r2SCAN meta-GGA predicts that Ba6Fe3Ge5Te5 [R-3m] has a formation energy from the elements of -1.20 eV per atom.
r²SCAN+U predicts that Fe2OF4 [I4/mmm] has a formation energy from the elements of -2.29 eV per atom.
DFT (PBE) gives CsPbLuF₆ [Pc, No. 7] a formation energy from the elements of -3.19 eV per atom.
DFT (PBE) predicts that LiPuSb [P63/mmc] has a formation energy from the elements of -0.66 eV per atom.
r²SCAN+U+rVV10 predicts that FeOBr [Pmmn, No. 59] has a formation energy from the elements of -1.23 eV per atom.
r2SCAN meta-GGA predicts that RbNaZn2Sb2 [P-3m1] has a formation energy from the elements of -0.47 eV per atom.
r2SCAN meta-GGA gives Gd2Cu9Al8 [R-3m] a formation energy from the elements of -0.37 eV per atom.
r2SCAN meta-GGA gives hexagonal CrH [P6₃/mmc, No. 194] (without spin polarization) a formation energy from the elements of 0.14 eV per atom. As measured, CrH (P63/mmc) has a formation enthalpy of -6 kJ/mol (298 to 423 K).
r²SCAN+rVV10 gives spinel-type HgAl₂Se₄ a formation energy from the elements of -0.78 eV per atom.
r2SCAN meta-GGA predicts that HfPtGa [P6₃mc, No. 186] has a formation energy from the elements of -0.92 eV per atom.
r2SCAN meta-GGA predicts that MnSc₂CrO₇ [C2/m, No. 12] has a formation energy from the elements of -2.87 eV per atom.
r²SCAN+rVV10 predicts that TlFeI₃ [Pnma, No. 62] has a formation energy from the elements of -0.48 eV per atom.
DFT (PBE) gives H3B7O6S3 [R3] a formation energy from the elements of -1.31 eV per atom.
r2SCAN meta-GGA gives Pt₄Ga₃ [P4/mmm, No. 123] a formation energy from the elements of -0.56 eV per atom.
r2SCAN meta-GGA gives GdPa₄N₅ [P4/nmm, No. 129] a formation energy from the elements of -1.78 eV per atom.
r2SCAN meta-GGA predicts that VF₃ [C2/c, No. 15] has a formation energy from the elements of -3.24 eV per atom. In experiments on VF3 (R-3c), the formation enthalpy is -1263 kJ/mol (quoted experimental enthalpy).
r²SCAN+U+rVV10 gives AlCrF₆ [Fm3̄m, No. 225] a formation energy from the elements of -3.42 eV per atom.
r2SCAN meta-GGA gives AgAc₂O₄ [I4/mmm, No. 139] a formation energy from the elements of -2.71 eV per atom.
DFT (PBE) predicts that Y(OH)F₂ [Pna2₁, No. 33] has a formation energy from the elements of -3.10 eV per atom.
r²SCAN+rVV10 gives Cs₂BeB₂O₅ [Imm2, No. 44] a formation energy from the elements of -2.43 eV per atom.
r²SCAN+U predicts that LiCo₃Ge₂O₈ [C2/m, No. 12] has a formation energy from the elements of -1.67 eV per atom.
r2SCAN meta-GGA gives CuMnFeO₄ [Imma, No. 74] a formation energy from the elements of -1.55 eV per atom.
r2SCAN meta-GGA gives FrCuF₃ [C2, No. 5] a formation energy from the elements of -2.30 eV per atom.
r²SCAN+rVV10 gives AcNbO4 [I41/a] a formation energy from the elements of -3.46 eV per atom.